First-principles data

Task: estimate the rVV10 result for TaMo2CN2 (P-6m2).
Answer: V/N 10.8 Å^3/atom

Q: What does GGA-PBEsol give for zinc-blende SZn (F-43m) (-2% biaxial strain parallel to (001)) (remark: doubtful)?
A: The lattice strain Δd/d_0 of the (001) planes is 2.416 %.

Q: What does r²SCAN give for Mo2RuW (Fm-3m)?
A: The formation energy is 0.20 eV/atom.

Q: What does GGA-PBEsol give for MgZn2O3 (I-4m2) (+4.5% uniaxial strain along [001])?
A: The aggregate compressional wave velocity V_P is 6.277 km s⁻¹, the transverse elastic wave velocity in the polycrystal is 2.914 km s⁻¹ and the Debye temperature Θ_D from the average sound velocity is 428.2 K.

Task: estimate the PBE+SOC result for B2 AuZn (Pm-3m) (+1.6% biaxial strain in the (001) plane, other dimensions held).
Answer: D(E) averaged from about 0.2 eV below to about 0.2 eV above E_F 0.233 states/eV per atom and ⟨v_F⟩ 14.53 10⁵ m/s

Q: What does GGA-PBEsol give for K3IO (Pm-3m)?
A: The polycrystalline Poisson's ratio ν (Hill average) is 0.225, the aggregate compressional wave velocity V_P is 3.685 km s⁻¹, the transverse elastic wave velocity in the polycrystal is 2.197 km s⁻¹ and the Debye temperature Θ_D from the average sound velocity is 235.0 K.

In the lab, unstrained SrZn2Sb2 (P-3m1) shows a volume of 27.06 Å³/atom (diffraction).
Task: estimate the r²SCAN result for SrZn2Sb2 (P-3m1) (+3% biaxial strain in the (0001) plane).
Answer: V/N 28.3 Å^3/atom

Task: estimate the PET-OMat-S (machine-learned potential) result for Lu (P63/mmc).
Answer: minimum optical phonon frequency ω_min at the Γ point (imaginary modes negative) 65.59 cm^-1

Task: estimate the GGA-PBEsol result for CsRbO6Br2 (R3m).
Answer: direction-averaged hole mass m_h (harmonic mean) 1.829 m0, Hill-averaged shear modulus G_H 10.98 GPa, E_Hill 27.40 GPa, second-order elastic constant C11 39.58 GPa, second-order elastic constant C12 13.44 GPa and second-order elastic constant C13 10.39 GPa

Task: estimate the r²SCAN result for tetragonal C2Ca (+1% uniaxial strain parallel to [110]).
Answer: E(ε) − E(0) 0.463 meV/atom and σ (uniaxial, tension positive) 1.022 GPa

Q: What does GGA-PBEsol give for rock-salt TiN (Fm-3m) (-1.2% uniaxial strain along [110])?
A: The minimum optical phonon frequency ω_min at the Γ point (imaginary modes negative) is 530.5 cm^-1, the electron-phonon coupling strength λ is 0.664 and the electronic MFP λ_e (T = 300 K) is 4.455 nm.

Q: What does HSE06@PBE give for ordered Ge0.5Si0.5C (P-4m2) (+2% biaxial strain parallel to (100))?
A: The computed band gap is 2.19 eV.

Task: estimate the MACE-MPA-0 (machine-learned potential) result for beta-brass (CuZn) (Pm-3m) (+2% (111) biaxial strain, out-of-plane dimension fixed).
Answer: minimum optical phonon frequency ω_min at the Γ point (imaginary modes negative) 162.8 cm^-1

Q: What does GLLB-SC give for CuS2Sc (P3m1) (uniaxially strained by +1.6% along [0001], zero transverse strain)?
A: The direction-averaged hole mass m_h (harmonic mean) is 0.546 m0.

Task: estimate the PBEsol on HSE06 bands + SOC result for BGaP2 (P3m1) (+1% biaxial strain parallel to (0001)).
Answer: isotropic average of the electron mobility at T = 300 K 364.4 cm²/(V s), electron mobility (strain-plane average, 300 K) 374.0 cm²/(V s), out-of-plane electron mobility at 300 K under in-plane strain 345.3 cm²/(V s), μ_p at 300 K (isotropic average) 568.1 cm²/(V s), mean mobility of holes parallel to the strained plane at 300 K 665.5 cm²/(V s) and μ_p normal to the strained plane at 300 K 373.4 cm²/(V s)

Task: estimate the GGA-PBEsol result for CuPt-type In0.5Al0.5P.
Answer: Debye temperature Θ_D from the average sound velocity 374.7 K